Q: What does DFT (r2SCAN) give for MnRh2Ga (Fm-3m) (-1.5% uniaxial strain along [001])?
A: The density is 10.11 g/cm³, the mean distance to the nearest neighbour is 2.603 Å, the shortest distance from Mn to its first shell of neighbours is 2.603 Å, the longest distance from Mn to its first shell of neighbours is 2.603 Å and the mean transverse strain is 0.521 %.

Task: estimate the DFT (r2SCAN) result for Cu<sub>2</sub>CdSiS<sub>4</sub> (Pmn2<sub>1</sub>) (ε_[010] = +0.75%, uniaxial).
Answer: lattice constant a 7.587 Å, lattice constant b 6.488 Å, lattice constant c 6.231 Å, density 4.286 g/cm³, mean distance to the nearest neighbour 2.232 Å and shortest distance from Cu to its first shell of neighbours 2.293 Å
Experiment gives Cu2CdSiS4 (Pmn21) a = 7.609, b = 6.481, c = 6.249 Å (single crystal, 296 K, single-crystal XRD, on the paper's own axes). Experiment gives unstrained Cu2CdSiS4 (orthorhombic, Pmn21) a density of 4.27 g/cm³ (X-ray density).

Task: estimate the DFT-PBEsol result for LiAgAl<sub>2</sub>Te<sub>2</sub>Se<sub>2</sub> (C2).
Answer: bulk modulus 43 GPa

Task: estimate the DFT-PBEsol result for In<sub>2</sub>Ga<sub>2</sub>AlP<sub>5</sub> (Imm2).
Answer: hole mass (harmonic mean over directions) 0.215 m_e, shear modulus (Hill average) 41.76 GPa, Young's modulus (Hill average) 106.1 GPa, Poisson's ratio (Hill average) 0.271 and Vickers hardness (empirical estimate) 6.305 GPa